Calculated properties

DFT-PBEsol run on HfTiGe2O8 [Pm], +1.6% uniaxial strain along [010] finished: lattice constant a = 6.017 Å, lattice constant b = 3.838 Å, lattice constant c = 8.798 Å, density = 4.083 g/cm³, mean distance to the nearest neighbour = 1.814 Å, shortest distance from O to its first shell of neighbours = 1.744 Å
DFT (LDA) run on Li2NbVF6 [R3], sheared by +3.38% between the [0001] and [11-20] axes (remark: doubtful) finished: mean electron mass = 2.16 electron masses
DFT-PBE run on ordered Ta0.5Nb0.5Al5 [P312] finished: lattice constant a = 5.011 Å, lattice constant c = 9.033 Å, density = 4.596 g/cm³, mean distance to the nearest neighbour = 2.806 Å, shortest distance from Al to its first shell of neighbours = 2.803 Å, longest distance from Al to its first shell of neighbours = 2.926 Å
DFT-PBEsol run on Cs2AgYCl6 [Fm-3m], -1% isotropic strain within the (001) plane finished: volume = 29.2 Å³ per atom
PET-OMat-S (machine-learned potential) run on MoIr9 [P-6m2] finished: volume = 14.7 Å³ per atom
PBE+D3(BJ) run on vacancy-ordered double perovskite cesium tellurium chloride, ε_[110] = -1.5%, uniaxial finished: computed band gap = 2.61 eV [experimental value: unstrained Cs2TeCl6 (Fm-3m): optical gap 2.51 eV (powder, optical absorption edge)]
TPSS run on Ir3Co [Cmmm] finished: net moment = 0.00 μB per atom
DFT-PBEsol run on CoAl3 [Pm-3m], +3% uniaxial strain along [111], other dimensions held finished: density of states within about 0.2 eV of the Fermi level = 0.392 states/eV per atom, mean Fermi velocity = 5.351 10⁵ m/s, energy relative to the unstrained cell = 7.695 meV/atom
DFT (LDA) run on Hg2PbP2 [P-4m2] finished: volume = 22.2 Å³ per atom
MACE-MPA-0 (machine-learned potential) run on sodium bismuthide (Na3Bi) [Fm-3m] finished: volume = 28.4 Å³ per atom
DFT-PBE run on awaruite (Ni3Fe), -4.5% isotropic strain within the (001) plane finished: net moment = 1.17 μB per atom [experimental value: unstrained Fe0.25Ni0.75 (Pm-3m): saturation moment per atom 1.22 μB (single crystal, 300 K, atomically ordered, volume magnetization)]
DFT-PBE run on WRuIr2 [Pmm2], ε = +2% along [001], all other strain components zero finished: density of states within about 0.2 eV of the Fermi level = 0.607 states/eV per atom, mean Fermi velocity = 4.847 10⁵ m/s, energy relative to the unstrained cell = 10.21 meV/atom, uniaxial stress, positive in tension = 11.02 GPa
DFT-r2SCAN run on ordered Si0.5Ge0.5 [R3m], biaxially strained by +1% in the (0001) plane, cell otherwise fixed finished: energy relative to the unstrained cell = 2.854 meV/atom, mean in-plane stress, positive in tension = 2.095 GPa
MACE-MPA-0 (machine-learned potential) run on ScTaO2 [Pnnm], -0.5% isotropic strain within the (100) plane (remark: doubtful: it relaxed to a cell whose proportions differ from the given one's by over 8%) finished: volume = 11.5 Å³ per atom
PET-OMat-S (machine-learned potential) run on Ag2Sn3 [P-3m1] (remark: doubtful: it relaxed to a cell whose proportions differ from the given one's by over 8%) finished: shear modulus (Hill average) = 5.96 GPa, Young's modulus (Hill average) = 17.15 GPa, elastic constant C11 = 57.75 GPa, elastic constant C12 = 49.18 GPa, elastic constant C13 = 40.95 GPa, elastic constant C33 = 48.53 GPa
PET-OMat-S+D3(BJ) (machine-learned potential) run on Ga3AlIn2N6 [P31m], ε_[1-100] = -1.5%, uniaxial finished: energy relative to the unstrained cell = 2.075 meV/atom, uniaxial stress, positive in tension = -3.582 GPa
SevenNet-0 (machine-learned potential) run on NaBiSn2O6 [P4mm] finished: energy of formation = -1.50 eV per atom
DFT-PBEsol run on Pt2Ni3Ge2Si3 [P3m1], at 12 GPa finished: density of states within about 0.2 eV of the Fermi level = 0.423 states/eV per atom
DFT-PBE run on Cd4Zn2S5Te [P3m1], at 1 GPa finished: lowest optical phonon at the zone centre (negative if imaginary) = 24.30 cm⁻¹
DFT-PBE run on Sn3Si3C4Ge2 [P3m1], at a pressure of 20 GPa finished: lattice constant a = 3.179 Å, lattice constant c = 19.66 Å, density = 6.117 g/cm³, mean distance to the nearest neighbour = 2.061 Å, shortest distance from Sn to its first shell of neighbours = 2.042 Å, longest distance from Sn to its first shell of neighbours = 3.179 Å
DFT-PBEsol run on Sn2Ge5Si [P3m1], -0.8% biaxial strain in the (0001) plane finished: lattice constant a = 4.108 Å, lattice constant c = 13.68 Å, density = 5.221 g/cm³, mean distance to the nearest neighbour = 2.487 Å, shortest distance from Ge to its first shell of neighbours = 2.421 Å, longest distance from Ge to its first shell of neighbours = 2.649 Å
DFT-PBE run on PbZnTe2 [R-3m] finished: energy of formation = -0.26 eV per atom
MACE-MPA-0 (machine-learned potential) run on Ba4HfSnZr2O12 [P4/mmm] finished: bulk modulus = 147 GPa
MACE-MPA-0 (machine-learned potential) run on SnZn4O5 [Imm2] finished: lowest optical phonon at the zone centre (negative if imaginary) = 48.32 cm⁻¹